V2CrSi [Ama2] by the RPA on formation and cohesion (on PBEsol's orbitals) => random-phase-approximation (RPA) formation energy -0.43 eV atom⁻¹, RPA atomization energy per atom 4.95 eV atom⁻¹
NbRh$_{2}$Zn [I4/mmm] by the RPA on formation and cohesion (on PBEsol's orbitals) => random-phase-approximation (RPA) formation energy -0.57 eV atom⁻¹
TiBe [Pm-3m] by the RPA on formation and cohesion (on PBEsol's orbitals) (remark: from hcp Ti) => random-phase-approximation (RPA) formation energy -0.17 eV atom⁻¹
Ba3In2Sn2 [Immm] by the RPA on formation and cohesion (on PBEsol's orbitals) (remark: from fcc In and white Sn) => random-phase-approximation (RPA) formation energy -0.67 eV atom⁻¹
CaPtSi [P2$_{1}$3] by the RPA on formation and cohesion (on PBEsol's orbitals) => random-phase-approximation (RPA) formation energy -0.92 eV atom⁻¹
Li$_{2}$Sr$_{2}$BN$_{3}$ [R-3m] by the RPA on formation and cohesion (on PBEsol's orbitals) => random-phase-approximation (RPA) formation energy -0.83 eV atom⁻¹, RPA atomization energy per atom 4.07 eV atom⁻¹
LaBi [Fm-3m] by the RPA on formation and cohesion (on PBEsol's orbitals) => random-phase-approximation (RPA) formation energy -1.16 eV atom⁻¹; vs observed: formation enthalpy = -53 kcal/mol, or -1.15 eV/atom (NaCl type)
Sc$_{2}$SnC MAX phase by the RPA on formation and cohesion (on PBEsol's orbitals) (remark: from white Sn) => random-phase-approximation (RPA) formation energy -0.81 eV atom⁻¹
PdH [Fm-3m] by the RPA on formation and cohesion (on PBE's orbitals) => random-phase-approximation (RPA) formation energy -0.01 eV atom⁻¹, RPA atomization energy per atom 2.96 eV atom⁻¹; vs observed: cohesive energy = 3.29 eV per atom
TiFe [Pm-3m] by the RPA on formation and cohesion (on PBE's orbitals) => random-phase-approximation (RPA) formation energy -0.36 eV atom⁻¹, RPA atomization energy per atom 4.63 eV atom⁻¹; vs observed: formation enthalpy = -45 kJ/mol (at 298 K, by solution calorimetry)
LaIrPtGeSi [P4/nmm] by the RPA on formation and cohesion (on PBEsol's orbitals) => random-phase-approximation (RPA) formation energy -1.02 eV atom⁻¹
Tc$_{2}$Al$_{5}$ [C2/m] by the RPA on formation and cohesion (on PBEsol's orbitals) => random-phase-approximation (RPA) formation energy -0.47 eV atom⁻¹, RPA atomization energy per atom 4.71 eV atom⁻¹
NaN$_{2}$ [P4/mmm] by the RPA on formation and cohesion (on PBE's orbitals) => random-phase-approximation (RPA) formation energy 0.01 eV atom⁻¹, RPA atomization energy per atom 3.54 eV atom⁻¹
YVB$_{4}$ [Pbam] by the RPA on formation and cohesion (on PBEsol's orbitals) => random-phase-approximation (RPA) formation energy -0.76 eV atom⁻¹, RPA atomization energy per atom 5.93 eV atom⁻¹
Ca9Si3Sb2 [P-3m1] by the RPA on formation and cohesion (on PBEsol's orbitals) => random-phase-approximation (RPA) formation energy -0.69 eV atom⁻¹, RPA atomization energy per atom 2.98 eV atom⁻¹
RhPdAs [P4/nmm] by the RPA on formation and cohesion (on PBEsol's orbitals) => random-phase-approximation (RPA) formation energy -0.47 eV atom⁻¹, RPA atomization energy per atom 4.40 eV atom⁻¹
BaAl$_{2}$Te$_{4}$ [Ama2] by the RPA on formation and cohesion (on PBEsol's orbitals) => random-phase-approximation (RPA) formation energy -1.08 eV atom⁻¹, RPA atomization energy per atom 3.47 eV atom⁻¹
Ni2Si [Pnma] by the RPA on formation and cohesion (on PBEsol's orbitals) => random-phase-approximation (RPA) formation energy -0.46 eV atom⁻¹; vs observed: formation enthalpy = -33.6 kcal/mol, or -0.486 eV/atom (δ, orthorhombic)
LiNiSn [P63/mmc] by the RPA on formation and cohesion (on PBEsol's orbitals) (remark: from white Sn) => random-phase-approximation (RPA) formation energy -0.36 eV atom⁻¹
Li2NiN [P6/mmm] by the RPA on formation and cohesion (on PBE's orbitals) => random-phase-approximation (RPA) formation energy -0.30 eV atom⁻¹, RPA atomization energy per atom 3.23 eV atom⁻¹
Mg$_{2}$Ru$_{5}$Sn$_{3}$ [C2/m] by the RPA on formation and cohesion (on PBEsol's orbitals) (remark: from white Sn) => random-phase-approximation (RPA) formation energy -0.19 eV atom⁻¹
Mg$_{4}$CoNi$_{3}$Si$_{4}$ [Pm] by the RPA on formation and cohesion (on PBEsol's orbitals) (remark: from ferromagnetic hcp Co) => random-phase-approximation (RPA) formation energy -0.36 eV atom⁻¹
cubic CrCs<sub>2</sub>N<sub>4</sub>Si [#216] by the RPA on formation and cohesion (on PBEsol's orbitals) => random-phase-approximation (RPA) formation energy -0.54 eV atom⁻¹, RPA atomization energy per atom 4.12 eV atom⁻¹
Li2AgSn2 [I41/amd] by the RPA on formation and cohesion (on PBEsol's orbitals) (remark: from white Sn) => random-phase-approximation (RPA) formation energy -0.34 eV atom⁻¹
Al$_{2}$SiO$_{2}$N$_{2}$ [P2$_{1}$/m] by the RPA on formation and cohesion (on PBEsol's orbitals) => random-phase-approximation (RPA) formation energy -2.19 eV atom⁻¹, RPA atomization energy per atom 5.79 eV atom⁻¹
Sc3Ni3GeAs2 [P-62m] by the RPA on formation and cohesion (on PBEsol's orbitals) (remark: from grey As) => random-phase-approximation (RPA) formation energy -0.98 eV atom⁻¹
ordered YSb$_{0.5}$As$_{0.5}$ [R-3m] by the RPA on formation and cohesion (on PBEsol's orbitals) => random-phase-approximation (RPA) formation energy -1.53 eV atom⁻¹, RPA atomization energy per atom 4.92 eV atom⁻¹
MoIr$_{3}$ [P6$_{3}$/mmc] by the RPA on formation and cohesion (on PBEsol's orbitals) => random-phase-approximation (RPA) formation energy -0.38 eV atom⁻¹
YPtZn$_{2}$ [Cmcm] by the RPA on formation and cohesion (on PBEsol's orbitals) => random-phase-approximation (RPA) formation energy -0.76 eV atom⁻¹
Pt$_{2}$In$_{3}$ [P-3m1] by the RPA on formation and cohesion (on PBEsol's orbitals) (remark: from fcc In) => random-phase-approximation (RPA) formation energy -0.55 eV atom⁻¹
LiScZr$_{2}$O$_{6}$ [Pmn2$_{1}$] by the RPA on formation and cohesion (on PBEsol's orbitals) (remark: from hcp Zr) => random-phase-approximation (RPA) formation energy -3.44 eV atom⁻¹
FeAs2 [Pnnm] by the RPA on formation and cohesion (on PBEsol's orbitals) (remark: from grey As) => random-phase-approximation (RPA) formation energy -0.28 eV atom⁻¹; vs observed: formation enthalpy = -86 kJ/mol (powder, high-temperature calorimetry by Stolyarova)